| Formula | Space group | System | Functional | Volume [Å³ per atom] | experiment |
|---|---|---|---|---|---|
| InAl3As4 | Amm2 | - | SevenNet-l3i5+D3(BJ) (machine-learned potential) | 24.2 | - |
| ZrWO5 | I4mm | - | CHGNet 0.3.0 (machine-learned potential) | 20.0 | - |
| CoPtNi2 | Pmmm | - | EAM (force field) | 11.6 | - |
| FeCoPt | C2/m | under biaxial strain of +1% in the (100) plane | DFT (PBEsol) | 12.7 | - |
| lithium calcium orthosilicate (Li2CaSiO4) | I-42m | at 2.5 gigapascals | DFT (PBEsol) | 9.9 | Li2CaSiO4 (I-42m) at ambient pressure: volume = 10.33 Å³/atom (diffraction) |
| VSnS4 | Cmmm | at 1 GPa | PET-OMat-S (machine-learned potential) | 20.8 | - |
| Fe2AsBr | P-6m2 | spin polarisation off | DFT (PBEsol) | 14.8 | - |
| BaSrNb2O6 | Fm-3m | - | DFT (PBE) | 13.9 | - |
| PbSi4C5 | P3m1 | - | PET-OMAD-S (machine-learned potential) | 11.7 | - |
| TaWN2 | P3m1 | +2% [0001] uniaxial strain | DFT (PBE) | 12.6 | - |
| calcite-type indium(III) borate | - | - | AM05 | 10.7 | volume = 10.36 Å³/atom (296 K, diffraction) |
| InAlP2 | P-4m2 | - | GFN1-xTB (tight binding) | 23.7 | - |
| Zn5HgS3Te3 | P3m1 | - | PET-MAD-S 1.6 (machine-learned potential) | 25.1 | - |
| AuInSeTe | P3m1 | at 4 gigapascals | DFT (PBE) | 29.2 | - |
| rock-salt ZnS | Fm-3m | - | PET-OMAD-S (machine-learned potential) | 15.8 | ZnS (8-layer polytype, P63mc): volume = 19.71 Å³/atom (diffraction) |
| Ag3Cu3Sn2 | Pm | under biaxial strain of +0.8% in the (001) plane | DFT (r2SCAN) | 16.7 | - |
| BaLaCuBO5 | P4bm | - | PET-OMat-S (machine-learned potential) | 13.4 | volume = 12.96 Å³/atom (diffraction) |
| tricobalt carbide (Co3C) | Pnma | -3.6% [100] uniaxial strain | DFT (PBEsol) | 8.7 | - |
| Co7Pd3 | P3m1 | +1% [1-100] uniaxial strain | MEAM (force field) | 12.4 | - |
| Cd2SeTe | P3m1 | - | WC | 30.9 | - |
| TiHfCN | R3m | - | DFT (r2SCAN) | 11.0 | - |
| Bi2VAsO8 | I-4 | under biaxial strain of +0.8% in the (110) plane | DFT (PBE) | 13.2 | - |
| Pd2PtCo3O6 | C2/m | - | PET-OMAD-S (machine-learned potential) | 10.1 | - |
| 1T-hafnium(IV) selenide | - | - | DFT (LDA) | 23.3 | - |
| B2PAs | Pm | - | DFT (PBEsol) | 12.6 | - |
| MnSe2O6 | P21/c | - | DFT (PBE) | 14.6 | - |
| Ge4SSeTe2 | Cm | - | DFT (LDA) | 22.8 | - |
| InB3N2As2 | R3m | at 12 gigapascals | GFN1-xTB (tight binding) | 11.3 | - |
| tetragonal zirconium(IV) oxide | - | under biaxial strain of -2% in the (001) plane | MACE-MPA-0 (machine-learned potential) | 11.4 | unstrained ZrO2 (P42/nmc): volume = 11.13 Å³/atom (diffraction) |
| TlMn6VO12 | C2/m | - | PBE+U | 10.8 | - |
| TaAl | Cmmm | - | DFT (r2SCAN) | 16.6 | - |
| Ti3Nb2N5 | R-3m | - | rSCAN | 10.0 | - |